DFT results

Within HSE06, CrRh4CuGa2 (space group P4/mmm, #123) (under 2.5 GPa) is found to have a cell volume per atom of 13 A^3/atom.
Within r2SCAN, Li3Bi (space group P63/mmc, #194) is found to have a cell volume per atom of 21 A^3/atom.
Within PET-MAD-S 1.6 (machine-learned potential), ordered K2Se0.5Te0.5 (space group P4/mmm, #123) (remark: without LO-TO splitting) is found to have a highest phonon wavenumber at q = 0 (without LO–TO splitting) of 152 1/cm.
Within vdW-DF-cx, ScInAl2N4 (space group C2/m, #12) is found to have an electron band mass of 0.57 m_0.
CaInSCl (space group R3m, #160) was studied in rVV10, where its calculated bandgap equals 2.1 eV.
Within HSEsol, ordered GaTe0.5Se0.5 (space group R3m, #160) is found to have a calculated direct band gap of 1.088 eV. Experimentally, GaTe0.5Se0.5 (alloy, monoclinic, C2/m) has a band gap of 1.8 eV (nanostructure, photoluminescence).
Cu3Ag (space group I4/mmm, #139) was studied in HSE06 (remark: without LO-TO splitting), where its highest phonon wavenumber at q = 0 (without LO–TO splitting) equals 206 1/cm.
Within AK13, Lu2B2O4SeS (space group Cm, #8) (remark: doubtful) is found to have a hole effective mass (harmonic mean over directions) of 1.101 m_0.
Within r2SCAN, Ti3GeO8 (space group C222, #21) is found to have a B0 of 200 GPa.
TaRh2 (space group P21/m, #11) was studied in LDA, where its density of electronic states g(E) within roughly 0.4 eV on either side of the Fermi level equals 0.659 states/eV per atom.
Within PBEsol, MgIr2Ga (space group P4/mmm, #123) is found to have a lowest ω_opt(Γ) (< 0 if imaginary) of 83.69 1/cm.
Within HSE06, Y2CuIn (space group Fm-3m) is found to have a calculated bandgap of 0.0 eV.
Within HSE06, ordered NiTe0.25S0.75 (space group Pm, #6) (-0.75% strain applied along the [100] axis) is found to have a density of electronic states g(E) within roughly 0.2 eV on either side of the Fermi level of 0.493 states/eV per atom.
ordered In0.5Al0.5Sb (space group R3m, #160) (-0.8% strain applied along the [11-20] axis) was studied in PET-OMAD-S (machine-learned potential) (remark: without LO-TO splitting), where its highest phonon wavenumber at q = 0 (without LO–TO splitting) equals 312 1/cm.
CdCN2 (space group I-42d) (-0.75% biaxial strain in the (100) plane) was studied in HSE06, where its cell volume per atom equals 17 A^3/atom. In experiments on unstrained CdCN2 (R-3m), the volume is 13.10 Å³/atom (diffraction).
Within optB88-vdW, YBS3 (space group C2/m) is found to have a cell volume per atom of 18 A^3/atom.
Y3Rh2Ag (space group P4/mmm, #123) (biaxial ε∥ = +1.5%, (001) plane) was studied in SOGGA, where its lowest ω_opt(Γ) (< 0 if imaginary) equals 58.66 1/cm.
Within HSE06, SrLu2Se4 (space group Fd-3m, #227) is found to have a calculated direct band gap of 3.295 eV.
BaMg4Ge2Si (space group P4/mmm, #123) was studied in PET-MAD-S 1.6 (machine-learned potential), where its Hill-averaged shear modulus GH equals 40.32 GPa, its Young's modulus (Voigt–Reuss–Hill average) equals 95.64 GPa, its C11 equals 107.1 GPa, its C12 equals 21.12 GPa, its C13 equals 27.14 GPa and its C33 equals 92.32 GPa.
RbNa2TaSe4 (space group I-42m) (at 4 GPa) was studied in SCAN+rVV10, where its cell volume per atom equals 27 A^3/atom.
Within PBEsol, InGeTe2 (space group R-3m, #166) (biaxial ε∥ = +1.5%, (0001) plane) is found to have an intrinsic resistivity at 300 K of 40 uOhm cm.
Within BEEF-vdW, Ba2CaWO6 (space group Fm-3m) (remark: without LO-TO splitting) is found to have a highest phonon wavenumber at q = 0 (without LO–TO splitting) of 799 1/cm. When it is measured, the highest zone-centre phonon is 838 cm⁻¹ (powder, Raman).
Within PET-OMat-S (machine-learned potential), Ti2NbMo3N6 (space group R3) is found to have a formation energy from the elements of -0.9 eV per atom.
Within HSE06, YCuOSe (space group P4/nmm, #129) (under 10 GPa) is found to have a calculated direct band gap of 2.896 eV. Experimentally, YCuOSe (P4/nmm) at ambient pressure has an optical gap of 2.58 eV (polycrystal, bulk).
Within HSE06, BaMgAu2 (space group R-3m, #166) is found to have a formation energy from the elements of -0.6 eV per atom.
Within SCAN0, Y2ScInN4 (space group P4mm, #99) (biaxial ε∥ = +2%, (001) plane) is found to have a calculated bandgap of 2.5 eV.
Within rVV10, ZrPt2S2Se4 (space group P3m1, #156) (+4.5% shear deformation between [11-20] and [1-100]) is found to have a lowest ω_opt(Γ) (< 0 if imaginary) of 23.63 1/cm.
Within r²SCAN+rVV10, ordered Zn0.4Hg0.6Te (space group I-4m2, #119) (remark: doubtful: it includes the strain energy of another functional's geometry) is found to have a formation energy from the elements of -0.3 eV per atom.
FeRh2In (space group P4/mmm, #123) (under 9 GPa) was studied in SCAN, where its calculated bandgap equals 0.0 eV.
Ti2PtNiGe2 (space group R3m) was studied in MACE-MPA-0 (machine-learned potential), where its formation energy from the elements equals -0.7 eV per atom.
TiTaGaC (space group P-3m1, #164) (biaxial ε∥ = -3%, (0001) plane) was studied in PBEsol, where its lowest ω_opt(Γ) (< 0 if imaginary) equals 77.99 1/cm.
Within PBEsol, ordered Mg0.5Zn0.5Se (space group P-4m2, #115) (+0.75% shear deformation between [100] and [001]) is found to have a lowest ω_opt(Γ) (< 0 if imaginary) of 69.20 1/cm, an average lattice thermal conductivity at 300 K of 12.37 W/(m K), a phonon thermal conductivity perpendicular to the c-axis at 300 K of 13.16 W/(m K), a c-axis κ_lat at 300 K of 10.79 W/(m K) and a Tr(κL)/3 at 300 K with zero isotopic mass variance of 12.97 W/(m K).